r²SCAN run on Ti5N2 (C2/c), (001) surface plane, Ti-terminated, with Ti and N beneath finished: azimuthally averaged tensile surface stress = 0.6 N/m
HSE06 run on SrAu2SnS4 (I222) finished: calculated monolayer bandgap Eg = 3.49 eV
r2SCAN on a learned potential's paths run on MgF2 (I41/amd), Mg migration by the interstitial mechanism, charge: 2, path: the easiest finished: migration barrier = 0.60 eV
HSE06 run on α-quartz SiO2 (P3221), C on Si's site next to Mg on Si's site (remark: C_Si–Mg_Si can rearrange into a lower defect; shallow levels aren't counted) finished: most negative stable charge state = -2 e
r2SCAN with HSE06 band edges run on LaY3O6 (C2), Mg on Y's site, site 4c at 0.24 0.28 0.74 finished: emission bandwidth at room temperature for electron capture by a center of charge 0 = 0.70 eV
r2SCAN+rVV10 with HSE06 band edges run on Zn4Te3Se (P-43m), Se vacancy, in the growth that favours it most finished: midgap formation energy = 2.32 eV
HSE06 run on HfZrO4 (Pc), La on Hf's site next to Si on Hf's site, an ordered alloy (remark: the host may rearrange around La_Hf–Si_Hf(+2); the host may rearrange around La_Hf(+2)) finished: E_bind (Fermi level at the host's own trapped hole's level, > 0 is attractive) = 0.35 eV
RPA+ on HSE06's orbitals run on rutile stannic oxide, tin vacancy migration, net charge -4 (remark: In 72 sites r2SCAN's value is 3.32 eV, so it may not be converged with the cell's size; r2SCAN's value in the smaller cell, where this and the later corrections are taken, differs from the larger cell's by 0.36 eV; not checked against measurements) finished: migration energy for a single jump over the second-shortest distance (3.73 Å) = 3.07 eV
r2SCAN+rVV10 run on KAl2(PO4)2(OH)·4H2O (Pba2) finished: formation energy = -2.00 eV per atom
r2SCAN with HSE06 band edges run on NaSi (C2/c), P on Si's site, site 8f at 0.06 0.2 0.69 finished: unpaired-spin count for q = +1 = 0.00, unpaired-spin count for q = 0 = 1, unpaired-spin count for q = -1 = 0.00
r²SCAN run on Ba2InSn (P2_1/m), (10-1) surface plane, terminated by 2 Ba, with InSn beneath finished: E_surf = 0.30 J/m^2
r²SCAN run on Sr2Al6O11 (Pnnm), neutral strontium vacancy, 4g site at (0.04, 0.15, 0), under Sr-rich conditions finished: E_f (unrelaxed) = 11.41 eV
r2SCAN+U run on CaFe3O5 (Cmcm) finished: atomic volume = 10.7 Å³/atom [experiment: volume = 10.62 Å³/atom (diffraction)]
r²SCAN run on UCu2Si2 (I4/mmm), (101) surface plane, terminated by a half-occupied layer of U, with Cu beneath finished: azimuthally averaged tensile surface stress = 0.7 N/m
r2SCAN with HSE06 band edges run on corundum (aluminum oxide), aluminum self-interstitial (remark: further charges may be stable) finished: no-phonon line energy for hole trapping by the defect in charge state +1 = 6.49 eV, structural relaxation energy after a defect of charge +1 captures a hole = 2.20 eV, average phonon energy for hole capture in charge state +1 = 73 meV, lower limit on the Huang–Rhys factor for hole capture by a center of charge +1 = 30.0, classical nonradiative hole-trapping barrier (defect charge +1 before capture) = 2.10 eV, PL band maximum ħω_max for radiative capture of a VBM hole in charge state +1 = 4.29 eV
r²SCAN run on Ge, Cl migration by the interstitial mechanism, diamond-cubic, charge +1 (remark: not checked against measurements) finished: migration energy barrier for 3D percolation = 1.77 eV
r²SCAN run on Mn0.5Y0.5CoGe (Pnma), statistically disordered mixed crystal finished: ΔE_mix = 62.0 meV atom⁻¹, alloy interaction parameter = 0.744 eV per shared site, theoretical density = 7.21 g cm⁻³, (V − V_Vegard)/V_Vegard = 2.1 %
r2SCAN+rVV10 run on CH3CoNa3O7P2 (P2_1/m), (110) surface plane, terminated by HO (out of NaHO2), with Co beneath, from the bulk band edges finished: electron affinity = 1.59 eV
r²SCAN run on Zr5C3As2 (R-3m), (01-12) surface plane, As-terminated, with Zr, Zr, C and ZrC beneath finished: Δz of surface As (positive away from the slab center) = 0.20 Å
r²SCAN run on Ba3Ga10GeO20 (C2/m), (110) surface, ending in O over BaGa2O2, from the bulk band edges finished: ionisation energy = 6.22 eV
HSE06 run on SrCu2GeSe4 (Ama2), substitutional fluorine impurity at the selenium site, site multiplicity 4, Wyckoff letter b, coordinates 0.25, 0.05, 0.25 finished: trap level Et − Ev (+/-) = 1.00 eV, trap depth Ec − Et (+/-) = 0.70 eV
r2SCAN+rVV10 run on C24H32CuN4O6 (P-1), (011) surface plane, terminated by H (out of 3 H), with 2 H (out of 3 H) and 2 H beneath finished: E_surf = 0.19 J/m^2
r2SCAN+rVV10 run on HgAs2 (P-3m1), (0001) surface, ending in half a plane of Hg over As finished: cleavage energy Ecl = 45.2 meV/Å², azimuthally averaged tensile surface stress = -0.1 N/m
r2SCAN+rVV10 run on Ba2Sc2Bi2S (I4/mmm), (103) surface plane, terminated by Ba (out of Ba2Sc), with ScS beneath finished: work function = 2.28 eV